Compound & Space group & System & expt. & Theory & Remark & Result \\
\hline
Nb$_2$B & R3m, No. 160 & - & - & DFT-HSE06 & - & average DOS within approximately ±0.2 eV of the Fermi level 0.504 states/eV per atom \\
Rb2LiMoF6 & Fm-3m & on the lattice of K2LiMoF6 & - & DFT-HSE06 & - & calculated electronic band gap 4.4 eV \\
ordered In$_{0.25}$Ga$_{0.25}$Al$_{0.5}$As$_{0.25}$P$_{0.25}$Sb$_{0.5}$ & P1, triclinic & - & - & DFT-PBEsol & - & longitudinal wave speed c$_L$ in a polycrystal 4.686 km s⁻¹; speed of sound (shear waves, polycrystal) 2.607 km s⁻¹; Θ$_D$ (elastic) 290.6 K \\
GeS2 & I-42d & -1.5% biaxial strain in the (001) plane & unstrained GeS2 (phase not stated): band gap 3.4 eV & mTASK & - & calculated electronic band gap 3.9 eV \\
Tl$_2$Au$_2$Se$_3$S & Amm2, No. 38 & - & - & HISS & - & cell volume per atom 27 Å3/atom \\
Mg$_2$SiO$_4$ & Cmc2$_1$, No. 36 & 5 GPa & Mg2SiO4 (forsterite, Pnma) at ambient pressure: optical gap 7.5 eV (single crystal, onset of absorption, possibly excitonic, band gap may be higher, optical transmission) & DFT-PBEsol & - & calculated electronic band gap 5.0 eV \\
Cd$_2$Zn$_2$SeTe$_3$ & Pmm2, No. 25 & - & - & DFT-PBEsol & - & K$_0$ 48 GPa \\
VIr$_2$Rh & P4/mmm, No. 123 & under biaxial strain of +1% in the (110) plane & - & DFT-r2SCAN & without LO-TO splitting & maximum zone-center phonon frequency (no LO-TO splitting) 214 1/cm \\
HfPt$_2$Ag & I4/mmm, No. 139 & - & - & PET-OMat-S (machine-learned potential) & - & formation energy from the elements -0.8 eV per atom \\
ordered In$_{0.75}$Ga$_{0.25}$Te & R3m, No. 160 & - & - & DFT (LDA) & doubtful: the gap is so narrow that the bands may be crossed or inverted & calculated minimum direct band gap 0.069 eV \\
In$_4$Ga$_2$P$_3$As$_3$ & P3m1, No. 156 & 1 GPa & - & PET-OMat-S (machine-learned potential) & - & lowest Γ-point phonon frequency excluding acoustic modes (imaginary reported as negative) 31.43 1/cm \\
BaSrAg2S2Se & Cm & at 1 GPa & - & DFT-PBEsol & - & lowest Γ-point phonon frequency excluding acoustic modes (imaginary reported as negative) 58.07 1/cm \\
Ru$_3$Zn$_2$Si & Cmmm, No. 65 & keeping the Ru$_3$Al$_2$Si lattice & - & DFT-r2SCAN & - & average DOS within approximately ±0.2 eV of the Fermi level 0.957 states/eV per atom \\
Al2In2P2AsSb & P1 & - & - & SOGGA & - & CBM effective mass 0.11 m₀ \\
TiSi & Fm-3m & - & - & PET-MAD-S 1.6 (machine-learned potential) & - & cell volume per atom 16 Å3/atom \\
Ba$_2$SrPbSe$_4$ & P2/m, No. 10 & +2.25% biaxial strain in (001), no Poisson relaxation & - & GW (G0W0 from HSE06) & - & calculated minimum direct band gap 3.282 eV \\
Mg$_2$Zn$_3$Se$_3$TeS & Cm, No. 8 & - & - & DFT-r2SCAN & - & calculated electronic band gap 1.8 eV \\
HfRuRhGa & F$\bar{4}$3m, No. 216 & - & - & HISS & - & calculated electronic band gap 0.0 eV \\
scheelite-type SrMoO4 & I41/a & +1.5% biaxial strain in the (100) plane & unstrained SrMoO4 (I41/a): volume 14.55 Å³/atom (diffraction) & DFT-PBEsol & - & cell volume per atom 15 Å3/atom \\
HgAlSBr & P3m1, No. 156 & - & - & HSE06+D3 & - & cell volume per atom 29 Å3/atom \\
Cd$_3$Hg$_2$Zn$_2$Te$_7$ & R3m, No. 160 & - & - & HISS & - & calculated minimum direct band gap 1.181 eV \\
Zr$_2$PdAl$_3$ & R$\bar{3}$m, No. 166 & uniaxial strain ∥ [1$\bar{1}$00]: +1.5% & - & DFT-r2SCAN & - & unit-cell edge length a 5.402 Å; c-axis length 12.56 Å; density 5.853 g/cm^3; mean distance to the closest neighbouring atom 2.749 Å; d$_{min}$(Al–first shell) 2.603 Å; maximum first-shell bond length around aluminum 2.701 Å \\
Sc$_3$CuO & Pm$\bar{3}$m, No. 221 & - & - & DFT-HSE06 & - & formation energy from the elements -1.3 eV per atom \\
WNb$_2$Al & P4/mmm, No. 123 & - & - & optB88-vdW & - & average DOS within approximately ±0.2 eV of the Fermi level 0.782 states/eV per atom; ⟨v$_F$⟩ 2.994 10⁵ m/s \\
Na$_3$Sc$_2$AlSb$_3$H$_3$ & R3, No. 146 & - & - & DFT-HSE06 & - & lowest Γ-point phonon frequency excluding acoustic modes (imaginary reported as negative) 43.61 1/cm \\
CaCu2SeS & C2/m & - & - & DFT-r2SCAN & - & cell volume per atom 18 Å3/atom \\
HfMnCu$_3$Zn & R3m, No. 160 & - & - & LAK & not the ground state & average DOS within approximately ±0.4 eV of the Fermi level 0.548 states/eV per atom; spin polarization P close to the Fermi level -46.51 %; maximum atom-resolved spin moment 3.700 Bohr magnetons \\
TiV$_2$WN$_4$ & P3m1, No. 156 & - & - & DFT-PBEsol & - & C33 839.0 GPa; C44 240.4 GPa; isotropic Poisson ratio (VRH) 0.211; longitudinal wave speed c$_L$ in a polycrystal 8.704 km s⁻¹; speed of sound (shear waves, polycrystal) 5.269 km s⁻¹; Θ$_D$ (elastic) 831.1 K \\
NiAs-type AlP & P6$_3$/mmc, No. 194 & 8 GPa & AlP (zincblende, F-43m) at ambient pressure: density 2.42 g/cm³ (298 K) & DFT-r2SCAN & - & unit-cell edge length a 3.521 Å; c-axis length 5.599 Å; density 3.201 g/cm^3; mean distance to the closest neighbouring atom 2.468 Å; d$_{min}$(Al–first shell) 2.468 Å; maximum first-shell bond length around aluminum 2.468 Å \\
In$_3$B$_2$P$_4$Sb & R3m, No. 160 & - & - & DFT-PBEsol & - & formation energy from the elements 0.1 eV per atom \\
La$_6$FeRuBi$_2$ & R3m, No. 160 & - & - & HSEsol+SOC & - & average DOS within approximately ±0.4 eV of the Fermi level 0.642 states/eV per atom \\
Ti$_2$Ru$_3$RhAl$_2$ & P4/mmm, No. 123 & - & - & DFT (LDA) & - & average DOS within approximately ±0.2 eV of the Fermi level 0.301 states/eV per atom \\